Simulation summary

TPSS run on RhSrO₃ (P6₃/mmc, #194) finished: average DOS within approximately ±0.2 eV of the Fermi level = 0.461 states/eV per atom
BLYP run on InCu₂Li₆ (Immm, #71) finished: average DOS within approximately ±0.2 eV of the Fermi level = 0.359 states/eV per atom
vdW-DF-cx run on Au3In (Pmmn) finished: average DOS within approximately ±0.2 eV of the Fermi level = 0.304 states/eV per atom
AM05 run on Au₆PtIn (I4/mmm, #139) finished: average DOS within approximately ±0.2 eV of the Fermi level = 0.305 states/eV per atom
DFT-PBEsol run on CuSnZn2O4 (Pmm2) finished: average DOS within approximately ±0.2 eV of the Fermi level = 0.638 states/eV per atom, spin polarisation near the Fermi level = -66.35 %, largest local spin magnetic moment μ_spin = 0.515 Bohr magnetons
DFT-HSE06 run on In4AlPSb4 (R3m) finished: average DOS within approximately ±0.2 eV of the Fermi level = 0.021 states/eV per atom
DFT-r2SCAN run on Mn2MoN (R3m) finished: average DOS within approximately ±0.2 eV of the Fermi level = 0.742 states/eV per atom, average Fermi velocity = 2.857 10⁵ m/s, spin polarisation near the Fermi level = -8.53 %, largest local spin magnetic moment μ_spin = 2.502 Bohr magnetons
DFT (LDA) run on Ni₃Pt₂Y₃ (P6̄2m, #189) finished: average DOS within approximately ±0.2 eV of the Fermi level = 0.461 states/eV per atom
DFT-r2SCAN run on B2 FeRh, on the lattice of RhGa finished: average DOS within approximately ±0.2 eV of the Fermi level = 0.866 states/eV per atom, average Fermi velocity = 3.178 10⁵ m/s, spin polarisation near the Fermi level = -82.47 %, G_Hill = 80.35 GPa, aggregate Young's modulus Y (VRH) = 212.6 GPa, elastic stiffness c12 = 160.1 GPa; vs expt.: unstrained FeRh (Pm-3m): Young's modulus 170 GPa (measured Young's modulus)
DFT-r2SCAN run on Hf6AlGaN2 (Amm2), -0.8% uniaxial strain along [001] finished: average DOS within approximately ±0.2 eV of the Fermi level = 0.447 states/eV per atom, energy relative to the unstrained structure = 0.673 meV per atom, uniaxial stress (+ tensile, − compressive) = -1.597 GPa
DFT-r2SCAN run on Zr5Se4 (I4/m), -1% uniaxial strain along [110] finished: average DOS within approximately ±0.2 eV of the Fermi level = 0.609 states/eV per atom, energy relative to the unstrained structure = 0.569 meV per atom, uniaxial stress (+ tensile, − compressive) = -0.784 GPa
DFT-r2SCAN run on ordered In₀.₅Ga₀.₅Bi (C2/m, #12), +1.6% biaxial strain in the (001) plane finished: average DOS within approximately ±0.2 eV of the Fermi level = 0.350 states/eV per atom, energy relative to the unstrained structure = 3.708 meV per atom, average in-plane stress (tensile positive) = 1.211 GPa
SCAN run on BaNiIrSi2 (I-4m2) finished: average DOS within approximately ±0.2 eV of the Fermi level = 0.494 states/eV per atom
SOGGA run on SrAg3 (Pmmn) finished: average DOS within approximately ±0.2 eV of the Fermi level = 0.366 states/eV per atom, total energy with respect to the R3̄m structure = -8.55 meV per atom
DFT-r2SCAN run on Pt4CoAl5 (P4/mmm) finished: average DOS within approximately ±0.2 eV of the Fermi level = 0.307 states/eV per atom, spin polarisation near the Fermi level = 4.64 %, largest local spin magnetic moment μ_spin = 1.096 Bohr magnetons
PBEsol+SOC run on U₂NBiSe₂ (P4̄m2, #115) finished: average DOS within approximately ±0.2 eV of the Fermi level = 1.607 states/eV per atom, largest local spin magnetic moment μ_spin = 1.795 Bohr magnetons, magnitude of the largest atomic orbital magnetic moment = 2.311 Bohr magnetons